Calculated properties

crystal & space group & system & observed & theory & remark & result \\
\hline
aluminum(111) slab & No. 225 & slab thickness = 14.0 Å & work function 4.26 eV ((111) face) & DFT (PBE) & - & work function Φ 4.01 eV \\
L10 FeNi & No. 123 & - & Fe0.5Ni0.5 (alloy, Fm-3m): saturation moment per atom 1.65 μB (magnetisation) & r2SCAN meta-GGA & - & magnetic moment 1.76 μB/atom \\
Ti2GeSi3 & No. 13 & - & - & PET-OMat-S (machine-learned potential) & - & V/N 14.7 Å³/atom \\
ZnCdTe2 & I-42d & (110) surface, 6.7 Å film & - & PBE0@PBE & - & calculated bandgap 3.00 eV \\
zinc-blende scandium mononitride & - & - & ScN (Fm-3m): volume 11.46 Å³/atom (diffraction) & DFT (PBE) & - & V/N 14.7 Å³/atom \\
anatase titania(110) slab & No. 141 & slab thickness = 4.0 Å & TiO2 (anatase, I41/amd): ionisation energy 7.3 eV (valence band maximum relative to vacuum) & DFT (PBE) & - & VBM depth below vacuum 5.98 eV \\
Ga2AlN3 & Imm2 & - & Ga2AlN3 (alloy, P63mc): band gap 4.09 eV (film, photoluminescence peak) & HSE06@PBE & - & calculated bandgap 3.78 eV \\
InAu3 & No. 69 & - & - & DFT-LDA & - & electronic density of states near the Fermi level (within about 0.4 eV) 0.285 states/eV per atom \\
BN & F-43m & - & static permittivity 7.1 (zincblende) & DFT (PBE) & - & static k value 7.0 \\
Bi2Sb2Se3Te3 & Cm & - & - & RPBE+D3 & doubtful: it includes the strain energy of another functional's geometry & formation energy -0.23 eV per atom \\
Ba4ZrPb3O12 & Im-3m & - & - & SevenNet-0 (machine-learned potential) & - & polycrystalline transverse sound velocity 2.928 km/s; Debye temperature ΘD from the average sound velocity 382.2 K \\
SiGe & Imm2 & In substituting for Si (site 1 of 3), 1 in 15 & - & DFT (PBEsol) & - & energy of substitution 0.92 eV \\
wurtzite cadmium(II) sulfide & - & neutral Cd interstitial, supercell size: 36 atoms & undoped CdS (wurtzite, P63mc): band gap 2.42 eV (at Γ) & DFT-LDA & - & calculated largest energy gap near the Fermi level 0.528 eV; calculated energy gap between occupied and unoccupied states 0.473 eV \\
MnP-type NiSi & Pnma & (001) surface, 8.3 Å film & NiSi (Pnma): work function 4.84 eV (approximate value) & DFT (PBEsol) & - & work function Φ 4.48 eV \\
TiHfSi2C4 & No. 156 & - & - & DFT (PBE) & doubtful & static k value 18.0 \\
B20 RuGe(001) slab & - & slab thickness = 7.2 Å & - & DFT (PBEsol) & - & surface energy σ 1.94 J m-2 \\
SrPbTe2 & R-3m & - & - & DFT (PBE) & - & unit-cell edge length a 4.707 Å; c-axis lattice parameter 23.12 Å; crystal density 6.178 g/cc; mean NN distance 3.321 Å; shortest interatomic distance 3.310 Å \\
Pd2Ni5 & C2/m & - & - & DFT-LDA & - & calculated bandgap 0.00 eV \\
WZ indium(III) phosphide(10-10) slab & - & slab thickness = 3.6 Å & InP (phase not stated): ionisation energy 5.69 eV (photothreshold) & HSE06@PBE & - & VBM depth below vacuum 5.74 eV \\
Tl2AlInSe4 & I-42m & (100) surface, 8.0 Å film & - & rev-vdW-DF2 & doubtful: it includes the strain energy of another functional's geometry & surface energy σ 0.30 J m-2 \\
KSbO3 & R-3 & (11-20) surface, 8.2 Å film & - & DFT (PBEsol) & doubtful: it includes the strain energy of another functional's geometry & surface energy σ 0.74 J m-2 \\
VTaH & No. 8 & - & - & SevenNet-l3i5 (machine-learned potential) & - & Hill shear modulus 53.33 GPa; VRH Young's modulus 145.2 GPa \\
Ge2Si3 & No. 2 & neutral Si vacancy (site 3 of 3), supercell size: 30 atoms, chemical potential limit: Ge-rich & - & RPBE & doubtful: it includes the strain energy of another functional's geometry & E_form 2.64 eV \\
NbWS3Se & P3m1 & As substituting for S (site 2 of 3), 1 in 12 & - & optB88-vdW & doubtful & electronic density of states near the Fermi level (within about 0.4 eV) 0.501 states/eV per atom \\
Ga3AlLi4C4 & No. 215 & - & - & DFT (PBEsol) & doubtful & formation energy 0.05 eV per atom \\
C2Si & No. 156 & - & - & Tersoff (force field) & - & V/N 9.1 Å³/atom \\
Zr3HfSi2N8 & No. 6 & - & - & DFT (PBE) & - & me* 0.52 mₑ \\
SnMgP2(110) slab & No. 122 & slab thickness = 6.3 Å & - & SevenNet-0+D3(BJ) (machine-learned potential) & - & surface energy σ 0.83 J m-2 \\
zinc-blende aluminum arsenide & - & Sb on the As site, 1/27 substitution & undoped AlAs (F-43m): band gap 2.15 eV (300 K) & optB88-vdW & - & calculated largest energy gap near the Fermi level 1.529 eV; calculated energy gap between occupied and unoccupied states 1.529 eV \\
TiNiCl6 & No. 146 & 2D sheet, 1L nanosheet & - & DFT (PBEsol) & doubtful & directionally averaged hole effective mass (harmonic mean) 3.679 mₑ \\
ZrHfS3Te & No. 156 & As on the S site (site 3 of 3), 16.7% As-doped & - & RPBE & - & electronic density of states near the Fermi level (within about 0.4 eV) 0.323 states/eV per atom \\
AlGaMgO4 & No. 74 & neutral Ga vacancy, 28-atom cell, μi = μi(pure element) & - & revPBE & doubtful: it includes the strain energy of another functional's geometry & E_form 8.65 eV \\